Simulation summary

We ran DFT (PBE) on MnLi2Ge2 (No. 74) and found that its formation energy is -0.1 eV per atom.
We ran r2SCAN meta-GGA on AlGaSc3N5 (No. 8) and found that its mean atomic volume is 10 Å³ per atom.
We ran DFT (PBE) on MnSe2 (Pa-3) (spins ferromagnetic) and found that its formation energy is -0.3 eV per atom.
We ran DFT (PBE) on ordered Mg0.5Cd0.5Se (No. 160) and found that its mean atomic volume is 28 Å³ per atom.
When AuCuO (Cmme) is calculated with DFT (PBE), the formation energy is -0.2 eV per atom.
We ran DFT (PBEsol) on ScYO3 (No. 156) (with the lattice vectors of InScO3) (remark: without LO-TO splitting) and found that its highest Γ-point phonon frequency is 577 cm^-1.
When RuNa4O4 (No. 87) is calculated with SevenNet-0 (machine-learned potential), the C11 is 17.47 GPa, the C12 is 38.64 GPa, the C13 is 37.02 GPa, the C33 is 91.19 GPa and the C44 is 17.41 GPa.
We ran DFT (PBE) on ZrSe2 (No. 137) and found that its theoretical smallest direct gap is 0.457 eV. In experiments on ZrSe2 (P-3m1), the smallest direct gap is 1.61 eV.
When GaNbS2Se2 (P3m1) is calculated with DFT (PBE) (remark: doubtful: it includes the strain energy of another functional's geometry), the formation energy is -0.5 eV per atom.
When L12 Rh3V is calculated with DFT (PBE), the D(E) averaged from about 0.2 eV below to about 0.2 eV above EF is 0.597 states/eV per atom and the average Fermi velocity is 4.822 10⁵ m/s.
We ran r2SCAN meta-GGA on CSi7 (No. 160) (remark: without LO-TO splitting) and found that its highest Γ-point phonon frequency is 738 cm^-1.
We ran RPBE+D3 on ordered GaSe0.125S0.875 (No. 156) (at 2 GPa) and found that its theoretical smallest direct gap is 1.706 eV.
We ran DFT (PBE) on Hg2ZnTe3 (C2) (+1% biaxial strain in the (100) plane) and found that its mean atomic volume is 32 Å³ per atom.
We ran MACE-MPA-0 (machine-learned potential) on Ni2PtIrSi4 (No. 6) (under biaxial strain of -2.4% in the (100) plane) and found that its E_strain is 14.28 meV atom⁻¹ and its half-trace of the in-plane stress tensor (compression negative) is -7.229 GPa.
When Ni3GeSi2 (Pm) (+2% uniaxial strain along [001]) is calculated with SevenNet-0 (machine-learned potential), the mean atomic volume is 12 Å³ per atom.
When AlTaO4 (P-4m2) (at 4.5 GPa) is calculated with GLLB-SC, the theoretical smallest direct gap is 5.360 eV.